Computed values

1. BeHg3S4 (I-42m): PET-OMat-S+D3(BJ) (machine-learned potential) formation energy per atom -0.41 eV per atom
2. AlB2-type TiB2 (P6/mmm): AM05 average volume per atom 8.4 Å³/atom [expt.: volume 8.59 Å³/atom (diffraction)]